MACE-MPA-0+D3(BJ) (machine-learned potential) predicts that Mg4I5Br3 [No. 8] has a ΔH_f of -1.54 eV/atom.
SevenNet-0 (machine-learned potential) gives BiSc3Se2Te4 [Pm] a ΔH_f of -1.09 eV/atom.
GGA-PBEsol gives a neutral Co-on-Ni antisite (site 2 of 2) in CoNi3Si8 [Pmmm] (24-atom cell) a density of states N(E) averaged over approximately E_F ± 0.4 eV of 0.177 states/eV per atom.
GGA-PBEsol gives a (001)-oriented surface of sulfur [No. 221] (5.1 Å thick layer) an average distance from each atom to its closest neighbor of 2.538 Å, a z_max − z_min of the slab's atomic positions of 2.665 Å and a shortest interatomic distance of 2.538 Å.
BLYP predicts that a neutral Mo vacancy in BaMo6S8 [R-3] (30-atom cell) (remark: doubtful: the average over energy may be far from the value at the Fermi level itself, and can even change the other way) has a density of states N(E) averaged over approximately E_F ± 0.4 eV of 0.457 states/eV per atom.
PET-OMat-S (machine-learned potential) predicts that Cs2HfTiBr6 [No. 164] has a cell volume per atom of 34.0 Å³/atom.
GGA-PBEsol gives CrAu3 [No. 221] (remark: without LO-TO splitting) a highest optical phonon frequency at Γ of 191 cm⁻¹.
PBE+D3(BJ) gives a neutral Cd vacancy in CdCl2-type CdBr2 [R-3m] (36-atom cell) a mean radial shift ⟨Δr⟩ of the defect's first neighbours (negative if inward) of 0.012 Å and a max. displacement of host atoms of 0.064 Å.
vdW-DF2 gives a (100)-oriented surface of matlockite-type SrFCl (6.2 Å thick layer) a calculated E_g of 5.21 eV.
PET-OMat-S (machine-learned potential) predicts that a (010)-oriented surface of InGaSb2 [No. 8] (8.6 Å thick layer) has a surface energy of 0.25 J/m2.
GGA-PBEsol gives Mn2CoIrSi2 [Pmc21] (remark: doubtful: it includes the strain energy of another functional's geometry) an energy relative to the composition-weighted average of MnCoSi and MnIrSi in their Pnma forms of 13.24 meV/atom.
GGA-PBEsol predicts that Cd substituting for Li in LiAlO2 [P41212] (12.5% Cd) has a cell length a of 5.252 Å, a c-axis lattice parameter of 6.396 Å, a ⟨d⟩ from the doped site to its 4 NNs of 2.294 Å and a per-atom volume change ΔV/V_0 of 5.200 %.
GGA-PBE gives a W dopant on a Mo site (W_Mo) (site 1 of 3) in TiMoN2 [No. 174] (site fraction 1/9) a substitution energy of 0.13 eV.
PBEsol+D3(BJ) gives Ga2SeS [P-6m2] a compression modulus of 40 GPa.
GFN1-xTB (tight binding) gives Bi substituting for Nb in a sheet of NbWSe4 (25% Bi) a density of states N(E) averaged over approximately E_F ± 0.4 eV of 0.454 states/eV per atom.
r²SCAN gives an As dopant on a S site (As_S) (12-fold site) in cotunnite-type thorium disulfide (site fraction 1/16) a cell length a of 7.298 Å, a lattice parameter b of 4.302 Å, a c-axis lattice parameter of 8.726 Å, a ⟨d⟩ from the doped site to its 12 NNs of 3.226 Å and a per-atom volume change ΔV/V_0 of 0.848 %.
r²SCAN predicts that a (11-20)-oriented surface of anti-CdCl2-type caesium oxide (10.3 Å thick layer) has an ionization potential of 2.17 eV.
HSE06@PBE gives a (0001) film of Ge3N4 (about 8 Å thick, with P for the outermost N) a calculated E_g (direct) of 2.087 eV.
PBE0@PBE gives BN [P-6m2] a calculated E_g of 6.36 eV. Experiment gives it an optical gap of 6.04 eV (deep-UV cryogenic micro-photoluminescence of the exciton).
GGA-PBE predicts that YSc2In2N5 [No. 12] has a cell length a of 10.81 Å, a lattice parameter b of 3.320 Å, a c-axis lattice parameter of 8.108 Å, a crystallographic density D_x of 6.236 g cm⁻³, an average distance from each atom to its closest neighbor of 2.283 Å and a β (conventional cell) of 118.9 °.
GGA-PBE predicts that a neutral N interstitial in gamma-Si3N4 [Fd-3m] (28-atom cell) has a max. displacement of host atoms of 0.636 Å.
GGA-PBEsol predicts that a (11-20)-oriented surface of In5PAs4 [No. 160] (8.6 Å thick layer) has an EA of 4.06 eV.
PET-MAD-S 1.6 (machine-learned potential) gives Pt2Si3 [No. 194] a cell volume per atom of 15.9 Å³/atom.
PET-MAD-S 1.6 (machine-learned potential) gives tetragonal SiS2 [I-42d] a ΔH_f of -0.77 eV/atom. In the lab, SiS2 (Ibam) shows a formation enthalpy of -250.6 kJ/mol (298 K).
HSE predicts that a P dopant on a Se site (P_Se) (site 1 of 2) in KNaLi2Se2 [No. 99] (6.25% P-doped, under +1% (001) epitaxial strain) has a calculated largest energy gap near the Fermi level of 1.429 eV, a calculated energy of the lowest unoccupied state relative to the highest occupied state of 1.223 eV, a net μ_spin per cell of 1 μ_B and a highest spin magnetic moment among all atomic sites of 0.316 μ_B.
TPSS gives a neutral Na vacancy (V_Na) (next to 4 Bi and 4 Na) in cubic sodium bismuthide (32-atom host supercell) (remark: doubtful) a net μ_spin per cell of 0.230 μ_B and a highest spin magnetic moment among all atomic sites of 0.022 μ_B.
r²SCAN gives a Nb dopant on a W site (Nb_W) in TaWCo6 [No. 123] (site fraction 1/4) a density of states N(E) averaged over approximately E_F ± 0.4 eV of 0.776 states/eV per atom.
GGA-PBE predicts that an Au dopant on a Ni site (Au_Ni) in half-Heusler ScNiSb [No. 216] (site fraction 1/8) has a calculated energy of the lowest unoccupied state relative to the highest occupied state of 0.000 eV.
GGA-PBEsol gives the (11-20) surface of Ni2SSe [P-6m2] (5.3 Å film) an average distance from each atom to its closest neighbor of 2.255 Å, a z_max − z_min of the slab's atomic positions of 3.672 Å and a shortest interatomic distance of 2.215 Å.
PW91 gives a 2D form of SnGe2Sb6Te12 an EA of 4.29 eV.
GGA-PBE predicts that Ba2RuSnO6 [Fm-3m] has a cell volume per atom of 14.1 Å³/atom.
GGA-PBEsol gives a (010)-oriented surface of CoNiCu [No. 44] (3.6 Å thick layer) a work function Φ of 4.59 eV.